[DFT (r2SCAN)] zinc blende AlN co-doped with 25% Zn and 25% Si on the cation sites, stress-free, one quasi-random Al24Zn12Si12N48 cell (remark: not checked against measurements): unit-cell edge length a = 4.368 Å
[DFT (r2SCAN)] CoTaB₂ (No. 62), axes b < a < c: lattice parameter along the a axis = 5.904 Å, lattice constant b = 3.138 Å, c = 8.109 Å [measured: a = 6.007 Å (quoted experiment, on the paper's own axes)]
[DFT (r2SCAN)] NbRu (P4/mmm) (remark: the lattice has imaginary phonons at 295 K in one or more functionals): lattice parameter along the a axis = 3.051 Å, c = 3.390 Å [measured: a = 3.106 Å (β' martensite, tetragonal, intermediate-temperature phase)]
[DFT (LDA)] zinc blende GaN with Ca on 12.5% of the cation sites and Hf on 12.5% of the cation sites, stress-free, one quasi-random Ga36Ca6Hf6N48 cell (remark: not checked against measurements): unit-cell edge length a = 4.596 Å
[r2SCAN+rVV10] perovskite BaTiO3 with 4 Sn for Ti in 8 formula units, one quasi-random cell, stress-free, space group Cc, pseudocubic axes a ≤ b ≤ c (remark: not checked against measurements): unit-cell edge length a = 4.061 Å, lattice constant b = 4.066 Å, c = 4.066 Å, cell volume per formula unit = 67.14 Å³, average cation–anion–cation bond angle between linked octahedra = 176.4 degrees
[DFT (r2SCAN)] La2InSi2 (Pbam), axes c < a < b: lattice parameter along the a axis = 7.708 Å, lattice constant b = 14.976 Å, c = 4.442 Å [measured: a = 7.62, b = 14.944, c = 4.421 Å (single crystal, single-crystal XRD, on the paper's own axes)]
[DFT (r2SCAN)] polar orthorhombic (Pca21) Hf₀.₅Zr₀.₅O₂, (101) film at 0% biaxial strain, one quasi-random Hf16Zr16O64 cell (remark: not checked against measurements): unit-cell edge length a = 5.265 Å, b = 5.051 Å, lattice parameter c = 5.078 Å
[DFT (r2SCAN)] Ta3Sn (Pm-3n): lattice parameter along the a axis = 5.293 Å [measured: a = 5.276 Å (diffraction)]
[DFT (r2SCAN)] wurtzite AlN with 16.7% Lu on the cation sublattice, (0001) film at +1% biaxial strain, one quasi-random Al40Lu8N48 cell (remark: not checked against measurements): unit-cell edge length a = 3.243 Å, lattice parameter c = 5.014 Å
[DFT (r2SCAN)] Ba₃Ge₅ (No. 63), axes b < a < c: lattice parameter along the a axis = 10.366 Å, lattice constant b = 8.689 Å, c = 10.385 Å
[DFT (r2SCAN)] Lu3Cu4Ge4 (Immm), axes a < b < c: lattice parameter along the a axis = 4.101 Å, lattice constant b = 6.564 Å, c = 13.604 Å
[DFT (LDA)] rutile-structured TiO₂ with 1 aluminum substituted for titanium and 1 interstitially incorporated hydrogen per 8 formula units, lowest arrangement found, (101) film clamped to the lattice of MoO2, space group P1, the ideal rutile cell's axes (remark: not checked against measurements; for one orientation of the dopants): unit-cell edge length a = 4.673 Å, lattice constant b = 4.735 Å, c = 2.885 Å, cell volume per formula unit = 31.87 Å³, largest departure of a unit-cell angle from 90° = 3.0 degrees
[DFT (PBEsol)] a (001) superlattice of rutile TiO2 and SnO2, 5 and 1 cation planes in turn, stress-free, space group Cmcm, the ideal rutile cell's axes a ≤ b (remark: not checked against measurements; the rutile cell can't hold a distortion that may lower it): unit-cell edge length a = 4.629 Å, lattice constant b = 4.629 Å, c = 2.988 Å, cell volume per formula unit = 32.01 Å³, largest departure of a unit-cell angle from 90° = 0.3 degrees
[DFT (LDA)] wurtzite Al0.83Sc0.17N with In on 2.08% of the cation sites, stress-free, one quasi-random Al39Sc8InN48 cell (remark: not checked against measurements): unit-cell edge length a = 3.167 Å, lattice parameter c = 4.983 Å
[DFT (LDA)] polar orthorhombic Hf₀.₅Zr₀.₅O₂ (space group 29) with cation-site Yb at 12.5% and compensating O vacancies on 3.12% of the O sublattice, stress-free, one quasi-random Hf14Zr14Yb4O62 cell (remark: not checked against measurements): unit-cell edge length a = 5.187 Å, b = 5.028 Å, lattice parameter c = 5.067 Å
[r2SCAN+rVV10] rock salt-type GaN:Gd (4.17% of cations), stress-free, one quasi-random Ga46Gd2N48 cell (remark: not checked against measurements): unit-cell edge length a = 4.253 Å
[DFT (r2SCAN)] polar orthorhombic (Pca21) HfO2 with Sn on 12.5% of the cation sites, stress-free, one quasi-random Hf28Sn4O64 cell (remark: not checked against measurements): unit-cell edge length a = 5.267 Å, b = 5.024 Å, lattice parameter c = 5.066 Å
[DFT (r2SCAN)] polar orthorhombic (Pca21) Hf0.5Zr0.5O2 with Lu on 3.12% of the cation sites and Ta on 3.12% of the cation sites, stress-free, one quasi-random Hf15Zr15LuTaO64 cell (remark: not checked against measurements): unit-cell edge length a = 5.268 Å, b = 5.052 Å, lattice parameter c = 5.081 Å
[DFT (PBEsol)] CaTiO₃ (perovskite, 8 f.u. cell, 2 La in place of Ca, 2 Sc in place of Ti), one quasi-random cell, stress-free, space group P1, pseudocubic axes a ≤ b ≤ c (remark: not checked against measurements): unit-cell edge length a = 3.861 Å, lattice constant b = 3.866 Å, c = 3.882 Å, cell volume per formula unit = 57.95 Å³
[DFT (PBEsol)] polar orthorhombic Hf₀.₅Zr₀.₅O₂ (space group 29) with cation-site Be at 9.38% and compensating O vacancies on 4.69% of the O sublattice, stress-free, one quasi-random Zr15Hf14Be3O61 cell (remark: not checked against measurements): unit-cell edge length a = 5.223 Å, b = 5.003 Å, lattice parameter c = 5.069 Å
[DFT (r2SCAN)] zinc blende AlN co-doped with 4.17% Mg and 4.17% Zr on the cation sites, stress-free, one quasi-random Al44Mg2Zr2N48 cell (remark: not checked against measurements): unit-cell edge length a = 4.410 Å
[DFT (PBEsol)] polar orthorhombic (Pca21) ZrO2 with Y on 12.5% of the cation sites, Ce on 6.25% of the cation sites and compensating vacancies on 3.12% of the O sites, stress-free, one quasi-random Zr26Y4Ce2O62 cell (remark: the polar phase is strongly distorted): unit-cell edge length a = 5.247 Å, b = 5.135 Å, lattice parameter c = 5.130 Å
[DFT (r2SCAN)] polar orthorhombic HfO₂ (space group 29) with cation-site Mg at 6.25% and compensating O vacancies on 3.12% of the O sublattice, (001) film at 0% biaxial strain, one quasi-random Hf30Mg2O62 cell (remark: not checked against measurements): unit-cell edge length a = 5.220 Å, b = 5.035 Å, lattice parameter c = 5.074 Å
[DFT (r2SCAN)] AlMgY (No. 189): lattice parameter along the a axis = 7.367 Å, c = 4.543 Å
[DFT (PBEsol)] rutile TiO2 with 2 N for O and 1 O vacancy in 16 formula units, lowest arrangement found, stress-free, space group Cm, the ideal rutile cell's axes a ≤ b (remark: not checked against measurements): unit-cell edge length a = 4.605 Å, lattice constant b = 4.605 Å, c = 2.958 Å, cell volume per formula unit = 31.35 Å³, largest departure of a unit-cell angle from 90° = 1.0 degrees
[DFT (LDA)] layered hexagonal Al₀.₇₅Sc₀.₂₅N alloyed with Ga (8.33% of the cation sublattice), flat layers imposed, clamped to the wurtzite phase's (0001) plane at +2% biaxial strain, one quasi-random Al32Sc12Ga4N48 cell (remark: not checked against measurements): unit-cell edge length a = 3.268 Å, lattice parameter c = 4.357 Å
[DFT (r2SCAN)] shandite-type Pb₂Pd₃Se₂: lattice parameter a (hexagonal setting) = 5.999 Å, c (hexagonal axes) = 14.642 Å
[RPBE] Al₃Ru₂ (No. 139): lattice parameter along the a axis = 3.1187 Å, c = 14.4558 Å
[DFT (PBEsol)] polar orthorhombic HfO₂ (space group 29) with cation-site Sr at 3.12% and compensating O vacancies on 1.56% of the O sublattice, (001) film at -2% biaxial strain, one quasi-random Hf31SrO63 cell (remark: not checked against measurements): unit-cell edge length a = 5.135 Å, b = 4.922 Å, lattice parameter c = 5.135 Å
[DFT (PBEsol)] polar orthorhombic HfO₂ (space group 29) with cation-site Ba at 3.12% and compensating O vacancies on 1.56% of the O sublattice, stress-free, one quasi-random Hf31BaO63 cell (remark: not checked against measurements): unit-cell edge length a = 5.249 Å, b = 5.020 Å, lattice parameter c = 5.069 Å
[DFT (r2SCAN)] TiP₂ (No. 62), axes b < a < c: lattice parameter along the a axis = 6.159 Å, lattice constant b = 3.350 Å, c = 8.267 Å
[DFT (r2SCAN)] layered hexagonal Al₀.₈₃Sc₀.₁₇N alloyed with In (4.17% of the cation sublattice), flat layers imposed, stress-free, one quasi-random Al38Sc8In2N48 cell (remark: not checked against measurements): unit-cell edge length a = 3.380 Å, lattice parameter c = 4.267 Å